First-principles data

Crystal  Space group  Case  Method  Remark  Highest zone-center phonon frequency [cm⁻¹]  experimental value
hexagonal Co2OS  P-6m2  -  BLYP  without LO-TO splitting  372  -
hexagonal Ge3Si  P63mc  biaxially strained by -2.4% in the (0001) plane  GFN1-xTB (tight binding)  without LO-TO splitting  350  -
monoclinic NiWO4  P2/c  -  r2SCAN meta-GGA  not the ground state; without LO-TO splitting  876  highest zone-centre phonon = 890 cm⁻¹ (wolframite, monoclinic P2/c, powder, Raman spectroscopy)
hexagonal CoSe  P63/mmc  under an applied pressure of 4 GPa  PET-OMat-S (machine-learned potential)  without LO-TO splitting  241  -
tetragonal Ti2GaAl  P4/mmm  biaxially strained by +2.25% in the (001) plane  DFT-LDA  without LO-TO splitting  312  -
SrAl4  I4/mmm  -  DFT (PBEsol)  without LO-TO splitting  372  -
wurtzite GaN  P63mc  +2.4% (10-10) biaxial strain, out-of-plane dimension fixed  DFT (PBE)  without LO-TO splitting  610  unstrained GaN (P63mc): highest zone-centre phonon = 692 cm⁻¹ (300 K, inelastic x-ray scattering)
tetragonal PbZnH4  P4/mmm  -  MACE-MPA-0 (machine-learned potential)  doubtful: it relaxed to a cell whose proportions differ from the given one's by over 8%; without LO-TO splitting  816  -
tetragonal Al5As2Sb3  I-4m2  biaxially strained by +1.5% in the (001) plane  DFT (PBEsol)  without LO-TO splitting  344  -
MgO  Fm-3m  +3% biaxial strain in the (111) plane, other dimensions held  DFT (PBEsol)  without LO-TO splitting  337  unstrained MgO (rocksalt, Fm-3m): highest zone-centre phonon = 401 cm⁻¹ (powder, IR absorption)
rock-salt BaS  -  -  PET-OMat-S+D3(BJ) (machine-learned potential)  without LO-TO splitting  147  highest zone-centre phonon = 150 cm⁻¹ (infrared reflection TO mode)
rhombohedral MgCdSn2O6  R3  under an applied pressure of 8 GPa  DFT (PBE)  without LO-TO splitting  635  -
GaAlAsSb  P3m1  -  DFT (PBE)  without LO-TO splitting  343  -
Ge2NI  -  free-standing 2D crystal  SevenNet-l3i5 (machine-learned potential)  without LO-TO splitting  490  -
tetragonal CsRbCl2  P4/mmm  -  DFT (PBEsol)  without LO-TO splitting  130  -
α-Zr  P63/mmc  -  CHGNet 0.3.0 (machine-learned potential)  without LO-TO splitting  117  -
ZnCdTe2  P-4m2  +1.2% biaxial strain in the (001) plane  bond-order (force field)  without LO-TO splitting  234  -
potarite (PdHg)  P4/mmm  -  PET-OMat-S (machine-learned potential)  without LO-TO splitting  148  -
ScGaAl2N4  Pm  -  PET-OMat-S (machine-learned potential)  without LO-TO splitting  701  -
rhombohedral SnPbSe2  R-3m  biaxially strained by -1.2% in the (10-10) plane  PET-MAD-S 1.6 (machine-learned potential)  without LO-TO splitting  137  -
MoTe2  -  free-standing 2D crystal, -1.6% in-plane uniaxial strain perpendicular to the shortest lattice vector  DFT (PBEsol)  without LO-TO splitting  296  -
BPS4  I222  +3.6% biaxial strain in the (001) plane, other dimensions held  r2SCAN+D3(BJ)  without LO-TO splitting  707  -
ZrSe2  P-3m1  +2% uniaxial strain along [1-100], other dimensions held  GFN1-xTB (tight binding)  doubtful: it relaxed to a cell whose proportions differ from the given one's by over 8%; without LO-TO splitting  180  -
orthorhombic HfSi  Cmmm  -  DFT (PBEsol)  without LO-TO splitting  318  -